r2SCAN+U gives tetragonal Cr2ReO6 (space group P42/mnm, #136) a computed bandgap of 0.3 eV.
DFT (r2SCAN) gives Ba2PbSnO6 (space group Fm-3m) a mean atomic volume of 15 Å³ per atom.
DFT (r2SCAN) gives rhombohedral Li3Cr2Os3O12 (space group R3, #146) a site magnetic moment (max.) of 2.27 Bohr magnetons and a saturation magnetisation μ_0M_s of 0.18 T.
hybrid DFT (HSE06) gives AgAuTe4 (space group P2/c) a computed bandgap of 0.0 eV. When AgAuTe4 (P2/c) is measured, the band gap is 0 eV (metallic, no gap).
r2SCAN+rVV10 predicts that tetragonal SrCaCu2O4 (space group P4/mmm, #123) has a net spin moment of 0.0 μB/atom.
DFT (r2SCAN) gives Y2O2(CN2) (space group P-3m1) a density of 4.26 g/cc, an energy relative to the most stable decomposition products of -70 meV per atom and an atomization energy per atom of 6.84 eV atom⁻¹.
r2SCAN+U predicts that trigonal KNiInF6 (space group P-31c, #163) has a density of 3.71 g/cc and an energy relative to the most stable decomposition products of 28 meV per atom.
PET-OMat, quasi-harmonic to first order, on a structure that the potential relaxed and DFT didn't gives rhombohedral AlU3O6(OH)6 (space group R-3, #148) an αc (300 K, MLIP) of 12.5 10⁻⁶/K.
r2SCAN+U+rVV10 predicts that cubic AlCrF6 (space group Fm-3m, #225) has a site magnetic moment (max.) of 2.40 Bohr magnetons, a saturation magnetisation μ_0M_s of 0.00 T and an energy gain of the FM state over the most stable alternative spin configuration of -1 meV per magnetic atom.
DFT (r2SCAN) gives La2MgSb4 (space group I-4m2) a mean atomic volume of 31 Å³ per atom.
r2SCAN+U gives monoclinic Mn2O(BO3) (space group P21/c, #14) a density of 4.25 g/cc and an energy relative to the most stable decomposition products of -9 meV per atom.
hybrid DFT (HSE06) gives tetragonal MgHgSiTe4 (space group I-4, #82) a computed bandgap of 1.5 eV.
r2SCAN+U predicts that Co2O(PO4) (space group P1) has a density of 4.24 g/cc and an energy relative to the most stable decomposition products of 158 meV per atom.
DFT (r2SCAN) predicts that rhombohedral Pd3Pb2S2 (space group R-3m, #166) has a formation energy from the elements of -0.5 eV atom⁻¹.
HSEsol gives tetragonal Tl2HgSnS4 (space group I-42m, #121) a formation energy from the elements of -0.4 eV atom⁻¹.
hybrid DFT (HSE06) predicts that orthorhombic BaCaBe4N4 (space group Cccm, #66) has a computed bandgap of 2.9 eV.
DFT (r2SCAN) predicts that orthorhombic BaCaTiO4 (space group Cmcm, #63) has a formation energy from the elements of -3.3 eV atom⁻¹.
hybrid DFT (HSE06) gives tetragonal Cs2PbCl2F4 (space group I4/mmm, #139) a computed direct gap Eg^dir of 3.92 eV.
r2SCAN+rVV10 predicts that tetragonal RbCdCl3 (rubidium cadmium trichloride) (space group P4/mmm, #123) (remark: without LO-TO splitting) has a highest Γ-point phonon frequency of 295 cm⁻¹.
r2SCANh predicts that SrAc2SeF6 (space group P-3m1) has a computed direct gap Eg^dir of 4.72 eV, a density of 6.82 g/cc and an energy relative to the most stable decomposition products of 13 meV per atom.
DFT (r2SCAN) gives tetragonal Zr4CSb2 (space group I4/mmm, #139) a shear elastic modulus of 38 GPa and a Young's modulus E of 102 GPa.
r2SCAN+U+rVV10 gives hexagonal RbNiBr3 (rubidium nickel tribromide) (space group P63/mmc, #194) a net spin moment of 0.0 μB/atom.
r2SCAN+rVV10 gives Ti2N2IF (space group C2/c) a net spin moment of 0.0 μB/atom.
r2SCAN+rVV10 gives hexagonal TlBiPo2 (space group P63/mmc, #194) a shear elastic modulus of 15 GPa and a Young's modulus E of 40 GPa.